DFT results

[Boltzmann equation in the hybrid HSE06, with Al's mass set to 40.1] zinc blende aluminum nitride, temperature: 300, grain: 20, mass of: Al, mass: 40.1: mean lattice thermal conductivity at 300 K by the Boltzmann equation in HSE06, with one element's mass changed = 259.44 W/(m K), lattice thermal conductivity in its best direction at 300 K by the Boltzmann equation in HSE06, with one element's mass changed = 259.44 W/(m K), lattice thermal conductivity in its worst direction at 300 K by the Boltzmann equation in HSE06, with one element's mass changed = 259.44 W/(m K), ratio of the best direction's lattice thermal conductivity to the worst's at 300 K by the Boltzmann equation in HSE06, with one element's mass changed = 1.00, mean lattice thermal conductivity with one isotope of each element at 300 K by the Boltzmann equation in HSE06, with one element's mass changed = 259.59 W/(m K), mean width of the phonons, as a share of their frequency, at 300 K by the Boltzmann equation in HSE06, with one element's mass changed = 0.25 %
[r2SCAN+U] orthorhombic Bi2MoO6: density = 8.08 g/cm³, energy above competing phases = -20 meV/atom; vs lab value: density 8.26 g/cm³ (γ, koechlinite, pycnometry)
[HSE] Li2MgCrRe2B6P12 (space group Cmc2_1, orthorhombic): net moment = 0.0 μB/atom
[HSE] CuBO2 (space group I-42d), temperature: 300: lattice thermal conductivity in its best direction at 300 K by the Boltzmann equation in HSE06 = 8.36 W/(m K), mean lattice thermal conductivity with one isotope of each element at 300 K by the Boltzmann equation in HSE06 = 8.30 W/(m K), share of the heat-carrying phonons' scattering that is by four-phonon collisions at 300 K by the Boltzmann equation in HSE06 = 23.2 %, free path beyond which half of the heat is carried at 300 K by the Boltzmann equation in HSE06 = 44.0 nm, lattice thermal conductivity along a at 300 K by the Boltzmann equation in HSE06 = 8.14 W/(m K), lattice thermal conductivity along b at 300 K by the Boltzmann equation in HSE06 = 8.14 W/(m K)
[r2SCAN+rVV10] GaAs3 (space group R3m), (01-15) surface: surface energy = 0.4 J/m2
[r2SCAN+rVV10] nitrogen trifluoride (space group P2_13, cubic): density = 2.17 g/cm³, energy above competing phases = 7 meV/atom, cohesive energy = 2.43 eV/atom
[isotropic Eliashberg theory in PBEsol] C14 Laves phase ScTc2: superconducting temperature by isotropic Eliashberg theory = 18.4 K; vs lab value: superconducting temperature 10.9 K
[r²SCAN] La3V2O8(AsO4) (space group C2/c, monoclinic): shear modulus = 49.1 GPa, Young's modulus = 131 GPa